Computed values

Q: What does MACE-MPA-0+D3(BJ) (machine-learned potential) give for MgIn2SnAs4 in I-42m, #121 (at a pressure of 2 GPa) (remark: without LO-TO splitting)?
A: The highest zone-center phonon frequency is 325 cm⁻¹.

Task: estimate the PBEsol result for copper nitride in Pm-3m, #221 (biaxial ε∥ = +1.6%, (110) plane) (remark: without LO-TO splitting).
Answer: highest zone-center phonon frequency 685 cm⁻¹
When Cu3N (cubic anti-ReO3, Pm-3m) is measured, the highest zone-centre phonon is 629.1 cm⁻¹ (film, FTIR reflectivity and transmissivity).

Q: What does Stillinger-Weber (force field) give for Cd5SeTe4 in Imm2, #44 (remark: without LO-TO splitting)?
A: The highest zone-center phonon frequency is 233 cm⁻¹.

Task: estimate the r2SCAN result for Li2LuBiTe4 in P2/m, #10 (remark: without LO-TO splitting).
Answer: highest zone-center phonon frequency 198 cm⁻¹